{"compound": "ordered Mg0.4Zn0.6O", "space_group": "I-4m2, #119", "system": "-2% biaxial strain in the (001) plane", "method": "r2SCAN meta-GGA", "calculated direct gap E_g,dir [eV]": 1.869, "measured": "Mg0.4Zn0.6O (alloy, wurtzite, P63mc): optical gap 4.35 eV (film, 298 K, direct-gap plot, excitonic edge, barrier layer, optical transmittance)"}
{"compound": "BaSiTe3", "space_group": "C2/m", "method": "HSE06 hybrid DFT", "calculated direct gap E_g,dir [eV]": 1.701}
{"compound": "TlLi2PO4", "space_group": "I-42m, #121", "system": "-0.5% uniaxial strain along [100]", "method": "r2SCAN meta-GGA", "calculated direct gap E_g,dir [eV]": 3.884}
{"compound": "Ga3PAs2", "space_group": "I-4m2, #119", "system": "+2.4% biaxial strain in the (001) plane, other dimensions held", "method": "HSE06 hybrid DFT", "calculated direct gap E_g,dir [eV]": 1.317}
{"compound": "ordered ZnSe0.125Te0.875", "space_group": "P3m1, #156", "system": "-3% biaxial strain in the (10-10) plane, other dimensions held", "method": "HSE06 hybrid DFT", "calculated direct gap E_g,dir [eV]": 1.649, "strain energy [meV per atom]": 19.80, "average in-plane normal stress (+ tensile, − compressive) [GPa]": -3.985}
{"compound": "Ga3AsN2", "space_group": "Cmc21, #36", "method": "rev-vdW-DF2", "calculated direct gap E_g,dir [eV]": 1.188}
{"compound": "PtSr2O4", "space_group": "Cmmm, #65", "system": "on the lattice of Ca2PtO4", "method": "evGW0@r²SCAN", "calculated direct gap E_g,dir [eV]": 3.646}
{"compound": "ordered ZnS0.5Se0.25Te0.25", "space_group": "Pm, #6", "system": "+0.8% uniaxial strain along [100]", "method": "DFT-LDA", "calculated direct gap E_g,dir [eV]": 0.832}
{"compound": "In2YCsBr6", "space_group": "R3, #146", "method": "HISS", "calculated direct gap E_g,dir [eV]": 4.325, "directionally averaged hole effective mass (harmonic mean) [m_0]": 1.018, "G_Hill [GPa]": 1.87, "Young's modulus (Voigt–Reuss–Hill average) [GPa]": 5.31, "elastic tensor component C11 [GPa]": 16.25, "elastic tensor component C12 [GPa]": 14.38}
{"compound": "TaCsN2", "space_group": "I-42d, #122", "method": "HSE06 hybrid DFT", "calculated direct gap E_g,dir [eV]": 3.288, "measured": "TaCsN2 (Fd-3m): band gap 2.2 eV (powder, diffuse reflectance)"}
{"compound": "PdSrH6", "space_group": "R-3m, #166", "method": "PBEsol+SOC", "calculated direct gap E_g,dir [eV]": 2.295}
{"compound": "SnSrF6", "space_group": "R-3, #148", "system": "on the lattice of BaSnF6", "method": "HSE06 hybrid DFT", "remark": "doubtful", "calculated direct gap E_g,dir [eV]": 7.140}
{"compound": "ordered Sc0.5Ga0.25Al0.25N", "space_group": "P2/m, #10", "system": "-1% uniaxial strain along [100]", "method": "B3PW91", "calculated direct gap E_g,dir [eV]": 2.569}
{"compound": "SrGe2Br6", "space_group": "C2/m, #12", "method": "DFT-LDA", "calculated direct gap E_g,dir [eV]": 2.528}
{"compound": "Mn2GeSe4", "space_group": "I-42m, #121", "method": "TASK", "calculated direct gap E_g,dir [eV]": 2.126}
{"compound": "alpha-Li3Sb", "method": "HSE06 hybrid DFT", "calculated direct gap E_g,dir [eV]": 2.473, "measured": "Li3Sb (Fm-3m): smallest direct gap 3.1 eV (film, optical)"}
{"compound": "chlorargyrite (AgCl)", "system": "+1.6% uniaxial strain along [111], other dimensions held", "method": "PBEsol+D3", "calculated direct gap E_g,dir [eV]": 2.781, "measured": "unstrained AgCl (Fm-3m): smallest direct gap 5.1 eV (roughly, at an unstated temperature, from the absorption edge)"}
{"compound": "Ca4AsSbO", "space_group": "I4mm, #107", "system": "+1.6% biaxial strain in the (100) plane, other dimensions held", "method": "evGW@r²SCAN", "remark": "doubtful: differences from other cells or methods may come from unequal k-meshes, smearings or other settings", "calculated direct gap E_g,dir [eV]": 2.939}
{"compound": "ordered Ba0.5Sr0.5SnTe2", "space_group": "P2/m, #10", "method": "HSE06 hybrid DFT", "calculated direct gap E_g,dir [eV]": 1.689}
{"compound": "B3P2N", "space_group": "P3m1", "method": "HSE06 hybrid DFT", "calculated direct gap E_g,dir [eV]": 1.993}
{"compound": "SrGeF6", "space_group": "Fm-3m, #225", "system": "+1.2% biaxial strain in the (111) plane", "method": "DD-r²SCANH+SOC", "calculated direct gap E_g,dir [eV]": 13.43}
{"compound": "anticotunnite Li2O", "method": "DD-r²SCANH", "calculated direct gap E_g,dir [eV]": 9.443}
{"compound": "AlAs", "space_group": "P42/mnm, #136", "system": "-3.6% uniaxial strain along [110]", "method": "M11", "calculated direct gap E_g,dir [eV]": 6.091, "measured": "unstrained AlAs (F-43m): smallest direct gap 3.1 eV"}
{"compound": "CdSnPb2Se4", "space_group": "Pm, #6", "system": "on the lattice of Pb2SnZnSe4", "method": "PBE0", "calculated direct gap E_g,dir [eV]": 2.615}
{"compound": "Au3VTe4", "space_group": "P-43m", "method": "HISS", "calculated direct gap E_g,dir [eV]": 1.258, "directionally averaged hole effective mass (harmonic mean) [m_0]": 0.297, "G_Hill [GPa]": 14.66, "Young's modulus (Voigt–Reuss–Hill average) [GPa]": 37.68, "elastic tensor component C11 [GPa]": 49.21, "elastic tensor component C12 [GPa]": 19.25}
{"compound": "Ga2O3", "space_group": "Pnnm, #58", "system": "on the lattice of Al2O3", "method": "HSE06 hybrid DFT", "calculated direct gap E_g,dir [eV]": 3.438, "measured": "unstrained Ga2O3 (β, C2/m): smallest direct gap 4.9 eV (ARPES)"}
{"compound": "chalcopyrite CuGaSe2", "space_group": "I-42d", "system": "+1.6% uniaxial strain along [100], other dimensions held", "method": "TASK", "calculated direct gap E_g,dir [eV]": 0.938, "measured": "unstrained CuGaSe2 (I-42d): band gap 1.68 eV (bulk)"}
{"compound": "Rb2OsO2F4", "space_group": "C2/m", "system": "+0.75% shear strain between [010] and [100]", "method": "HISS", "calculated direct gap E_g,dir [eV]": 4.197}
{"compound": "α-SnS", "space_group": "Pnma, #62", "system": "at 1.5 GPa", "method": "r²SCAN50", "calculated direct gap E_g,dir [eV]": 3.343, "measured": "SnS (orthorhombic, Pnma) at ambient pressure: smallest direct gap 1.3 eV (approximate)"}
{"compound": "BaMgO2", "space_group": "P4/nmm", "system": "at 8 GPa", "method": "SCAN0", "calculated direct gap E_g,dir [eV]": 5.445}
{"compound": "BaAs", "space_group": "P-62m, #189", "method": "M05-2X", "calculated direct gap E_g,dir [eV]": 3.302}
{"compound": "CdSnO3", "space_group": "Pnma", "method": "DD-r²SCANH", "calculated direct gap E_g,dir [eV]": 3.400, "measured": "band gap 3.0 eV (powder)"}